Computed values

GGA-PBEsol run on Sb3AlAs4 (Pmm2) finished: density of states within about 0.2 eV of the Fermi energy = 0.209 states/eV per atom
PBE+D3(BJ) run on AlS (P63mc) finished: computed Eg = 1.40 eV
GGA-PBEsol run on CGeSi4 (Imm2), -3% uniaxial strain along [100] finished: unit-cell parameter a = 3.479 Å, cell length b = 3.621 Å, lattice parameter c = 15.65 Å, density ρ = 3.318 g/cm^3, nearest-neighbor distance averaged over all atoms = 2.155 Å, shortest Ge–neighbor distance in the first coordination shell = 2.314 Å
GGA-PBE run on Zn2GeO4 (Fd-3m), on the lattice of Zn2SnO4 finished: nearest-neighbor distance averaged over all atoms = 1.960 Å, mean distance d_avg of the 4 nearest atoms from the Ge site = 1.862 Å
GGA-PBEsol run on hexagonal close-packed Pt (remark: without LO-TO splitting) finished: top zone-centre optical mode = 185 1/cm
LAK run on AuSn8Sb (C222), at 8 GPa finished: volume = 25.9 Å³ per atom
GFN1-xTB (tight binding) run on PtS2, nanosheet, +1.2% biaxial strain in its plane finished: frequency of the lowest Γ-point optical mode (negative values denote imaginary frequencies) = 252.7 1/cm
rev-vdW-DF2 run on TiO2 (C2/c) finished: computed Eg = 3.55 eV [measured: TiO2 (anatase, I41/amd): band gap = 3.2 eV]
EAM (force field) run on NiAg (R-3m) finished: frequency of the lowest Γ-point optical mode (negative values denote imaginary frequencies) = 94.11 1/cm
PBE0@PBE run on Au2S3 (Fdd2) (remark: doubtful: the step to a band edge, which was taken from another method's bands, may not hold here) finished: computed Eg = 1.44 eV
r²SCAN run on ordered Sc0.6Al0.4N (I4/mmm) finished: volume = 10.3 Å³ per atom
r2SCAN+rVV10 run on HgSO4 (F-43m) finished: conduction-band effective mass = 0.48 m₀
r²SCAN run on HfZrTaS6, sheet, +3% biaxial strain in its plane finished: WF = 5.25 eV
HSEsol run on BaB2SnO6 (R-3), on the lattice of BaB2TiO6 finished: computed lowest direct band-gap energy E_dir = 6.304 eV
MACE-MPA-0 (machine-learned potential) run on Mg4As2S (P4/mmm) finished: elastic tensor component C44 = 25.14 GPa
r²SCAN run on Ta4CN2 (I4/mmm) finished: density ρ = 15.09 g/cm^3, nearest-neighbor distance averaged over all atoms = 2.158 Å, unit-cell parameter a = 4.411 Å, lattice parameter c = 8.639 Å, average distance from the Ta site to its first coordination shell = 2.190 Å